First-principles data

r2SCAN predicts that a neutral Zn vacancy (site 2 of 2) in Rb₂Zn₃O₄ (rubidium zinc oxide) in C2/c (36-atom cell, μi = μi(pure element)) has a ΔEf of 5.3 eV.
HSE12s gives the Zr-Mn-In compound Zr₆MnIn₂ in P6̄2m an average DOS within approximately ±0.4 eV of the Fermi level of 0.924 states/eV per atom.
vdW-DF-cx predicts that orthorhombic perovskite lanthanum vanadium trioxide (remark: not the ground state) has an average DOS within approximately ±0.4 eV of the Fermi level of 0.489 states/eV per atom, a spin polarization P close to the Fermi level of 86.95 % and a maximum local spin moment of 1.673 μ_B. Experimentally, it has an ordered moment of 1.3 μB (distorted perovskite, for V, neutron scattering).
LDA predicts that Mg7Pt2Au2 in Imm2 has an average DOS within approximately ±0.4 eV of the Fermi level of 0.325 states/eV per atom.
GW (G0W0 from PBE) gives a Cd dopant on a Hg site (site 2 of 4) in Hg₄BiS₂Cl₅ in P2₁ (site fraction 1/8) a calculated width of the largest electronic gap close to EF of 3.607 eV and a calculated gap between the highest occupied and lowest unoccupied levels of 3.607 eV. Experiment gives undoped Hg4BiS2Cl5 (P21) a band gap of 2.52 eV (powder, diffuse reflectance).
HSE06 gives Rh substituting for Mo in scheelite-type SrMoO4 in I41/a (12.5% Rh) a unit-cell parameter a of 5.415 Å, a lattice constant c of 12.09 Å, an average nearest-neighbor distance at the 4-coordinate dopant site of 1.769 Å and a relative change in volume per atom of 0.052 %.
r2SCAN gives the (001) surface of CaMn4Ge6 in I-42m (4.4 Å film) (remark: doubtful) a vacuum work function of 4.2 eV.
PBEsol predicts that the (010) surface of LaMoO4 in C2/c (5.7 Å film) has a surface energy σ of 0.9 J/m².
r2SCAN+SOC predicts that a (110) slab of Ir-Rh-In compound IrRhIn₂ in Fm3̄m (thickness t = 9.1 Å) has a vacuum work function of 4.8 eV.
HSE06 predicts that a neutral Ga-on-In antisite (site 2 of 2) in In3GaN4 in R-3m (32-atom cell) has a calculated width of the largest electronic gap close to EF of 1.036 eV and a calculated gap between the highest occupied and lowest unoccupied levels of 1.036 eV.
r2SCAN+SOC predicts that CsRb4Br5 in I4/mmm has a conduction-band effective mass of 0.39 m_e.
r2SCAN+SOC gives a Sc dopant on a Mo site in β-molybdenum diboride (site fraction 1/8) a substitution energy of -0.7 eV.
HSE06 gives a (100) slab of LaAuN (lanthanum gold nitride) in P4/nmm (thickness t = 7.3 Å) a vacuum work function of 2.9 eV.
LDA gives the γ-manganese(IV) oxide(001) surface in C2/m (thickness t = 19.6 Å) (remark: not the ground state) an ionization energy of 7.0 eV.
rSCAN predicts that C54 RuAl₂ (remark: doubtful: it includes the strain energy of another functional's geometry) has an E_f of -0.8 eV atom⁻¹.
AM05 predicts that a (110) slab of Zr-Nb-Bi compound Zr₂NbBi in P4/mmm (thickness t = 7.8 Å) has an average DOS within approximately ±0.2 eV of the Fermi level of 1.135 states/eV per atom.
PBEsol predicts that a neutral native Sn interstitial in AuSn₃Sb (gold tin antimonide) in P1 (supercell of 30 atoms) has a largest displacement of a host atom of 1.077 Å.
BEEF-vdW predicts that a neutral Pd vacancy in Pt₉Pd₂Sb (platinum palladium antimonide) in P4/mmm (supercell of 24 atoms) has an average DOS within approximately ±0.4 eV of the Fermi level of 1.114 states/eV per atom.
N12 predicts that a Hg dopant on an Al site in AgAlSnSe₄ (silver aluminum tin selenide) in Imma (site fraction 1/4) has a calculated gap between the highest occupied and lowest unoccupied levels of 0.000 eV.
rMS-RPBEl gives Ti3VO8 in Immm a net spin moment of 0.1 Bohr magnetons per atom.
HSE06 predicts that the chalcopyrite BeGeN₂(110) surface (thickness t = 4.4 Å) has an electron affinity (EA) of 4.1 eV.
HSE06 gives neutral antisite Se on the S sublattice (site 2 of 2) in Pb₈S₄Se₃Te in P1̄ (32-atom cell, μi = μi(pure element)) a ΔEf of -0.1 eV.
MACE-MPA-0+D3(BJ) (machine-learned potential) gives a neutral In vacancy (site 2 of 4) in In4Al3P6As in R3m (42-atom cell, from the pure elements) a ΔEf of 3.0 eV.
r2SCAN gives a (010) slab of NiV₂S₄ (nickel vanadium sulfide) in C2/m (thickness t = 6.3 Å) a surface energy σ of 0.7 J/m².
r2SCAN gives a neutral Pd vacancy in BaPd2Ga in Pmmn (32-atom cell, from the pure elements) a ΔEf of 1.3 eV.
EV93 predicts that a Cs dopant on a Ba site in tetragonal barium tungsten oxide (site fraction 1/4) has a calculated width of the largest electronic gap close to EF of 4.885 eV and a calculated gap between the highest occupied and lowest unoccupied levels of 0.000 eV.
optB88-vdW predicts that a (101̄0) slab of Y-Ga-Sn compound Y₆GaSn₂ in P6̄2m (thickness t = 7.1 Å) has a calculated band gap of 0.0 eV.
HSE06 gives SnSi3CGe3 in Amm2 (remark: doubtful: it includes the strain energy of another functional's geometry) an E_f of 0.5 eV atom⁻¹.
PBEsol gives AcGaF₆ (actinium gallium fluoride) in R3̄m an E_f of -3.4 eV atom⁻¹.
HSEsol gives a (100) slab of Co-Ni compound Co₃Ni₈ in C2/m (thickness t = 3.8 Å) (remark: doubtful: it includes the strain energy of another functional's geometry) a surface energy σ of 2.2 J/m².
HSE06 gives the (10-10) surface of MgSn5 in P-62m (14.8 Å film) (remark: doubtful) an average DOS within approximately ±0.2 eV of the Fermi level of 0.390 states/eV per atom.
PBEsol predicts that a (110) slab of Pu-In compound PuIn in P4/mmm (thickness t = 13.2 Å) has an average nearest-neighbor distance ⟨dNN⟩ of 3.084 Å, an extent of the slab's atomic coordinates along the surface normal of 11.06 Å and a shortest interatomic distance d_min of 3.029 Å.